MACE-MPA-0 (machine-learned potential) run on MoRhCo [P2_1/m] finished: shear modulus (Hill average) = 116.0 GPa, Young's modulus (Hill average) = 302.1 GPa, Poisson's ratio (Hill average) = 0.302, longitudinal speed of sound in a polycrystal = 6.180 km/s, transverse speed of sound in a polycrystal = 3.294 km/s, elastic Debye temperature = 461.9 K
PBEsol run on TiTaIrNi5 [Pmm2], -0.5% (010) biaxial strain finished: volume = 12.1 Å³/atom
sX-LDA run on NaLiSc2S4 [P3m1], -3% (0001) biaxial strain finished: theoretical band gap = 1.91 eV
r2SCAN run on hexagonal GeO2 finished: volume = 13.6 Å³/atom [experiment: volume 13.53 Å³/atom (diffraction)]
HISS run on C16H24B2P2 [P-1] (remark: doubtful) finished: hole mass (harmonic mean over directions) = 2.402 m_e
PBEsol run on lonsdaleite Ge finished: elastic constant C44 = 38.31 GPa, Poisson's ratio (Hill average) = 0.216, Vickers hardness (empirical estimate) = 7.012 GPa, longitudinal speed of sound in a polycrystal = 4.922 km/s, transverse speed of sound in a polycrystal = 2.962 km/s, elastic Debye temperature = 344.0 K [experiment: Ge (Fd-3m): Poisson's ratio 0.278 (close to -s12/s11, cube-axis value), microindentation hardness 800 kgf/mm² (single crystal), longitudinal speed of sound 5400 m/s (low frequency), transverse speed of sound 3.26 km/s, Debye temperature 366 K]
GFN1-xTB (tight binding) run on Ga5P2As2Sb [C2] finished: elastic Debye temperature = 292.9 K
r2SCAN run on HfNb3N2 [P4mm] finished: elastic constant C33 = 397.4 GPa, elastic constant C44 = 92.13 GPa, Poisson's ratio (Hill average) = 0.292, longitudinal speed of sound in a polycrystal = 6.018 km/s, transverse speed of sound in a polycrystal = 3.263 km/s, elastic Debye temperature = 453.4 K
PBEsol run on IrS2 [Pa-3] finished: volume = 15.2 Å³/atom [experiment: IrS2 (Pnma): volume 16.54 Å³/atom (diffraction)]
LDA run on RuI3 [P-31m] finished: theoretical band gap = 0.00 eV
HSE06 run on Ag4Au5Zn [P2/m], uniaxial strain ∥ [100]: +1% finished: theoretical band gap = 0.00 eV
OFR2 run on YRh2P2 [P4/nmm] finished: density of states within about 0.2 eV of the Fermi level = 0.504 states/eV per atom